Computed values

PET-OMat-S (machine-learned potential) run on Sn₂Ge₂SeTe₃ (space group Cm, monoclinic) finished: V/N = 29.7 Å³/atom
r²SCAN+rVV10 run on ScB₂N₃ (space group Fmm2, orthorhombic) finished: calculated E_g (direct) = 2.553 eV
PBE+D3(BJ) run on TaNbS₂Se₂ (space group P6̄m2, hexagonal) finished: V/N = 20.0 Å³/atom
MACE-MPA-0 (machine-learned potential) run on WB₄ (space group Immm, orthorhombic), +1.5% (001) biaxial strain, out-of-plane dimension fixed finished: elastic strain energy = 6.547 meV atom⁻¹, average in-plane stress (tensile positive) = 7.967 GPa
LDA run on Pb₃Hg₃Zn₂Se₈ (space group Cmm2, orthorhombic) finished: formation enthalpy = -0.29 eV per atom
PBE+D3(BJ) run on SnCuO₂ (space group P4/nmm, tetragonal) finished: V/N = 14.4 Å³/atom
PBEsol run on 2H-GaSb, -0.5% axial strain in the [112̄0] direction (remark: without LO-TO splitting) finished: top zone-centre optical mode = 223 1/cm [measured: unstrained GaSb (zinc blende, F-43m): highest zone-centre phonon = 225.6 cm⁻¹ (Raman scattering)]
HSE06@PBE run on MoO₃, two-dimensional crystal finished: calculated band gap = 3.23 eV
MACE-MPA-0 (machine-learned potential) run on PrPt₄In (space group F4̄3m, cubic) finished: V/N = 19.2 Å³/atom
PBE run on In₅AlAs₆ (space group Cm, monoclinic), +3% axial strain in the [100] direction finished: elastic strain energy = 5.980 meV atom⁻¹, uniaxial tensile stress (negative in compression) = 2.227 GPa
PET-OMat-S+D3(BJ) (machine-learned potential) run on InTe (space group P6̄m2, hexagonal) finished: minimum optical phonon frequency ω_min at the Γ point (imaginary modes negative) = 18.75 1/cm
PBE run on MgCuGe₂O₄ (space group Pm, monoclinic) finished: V/N = 16.7 Å³/atom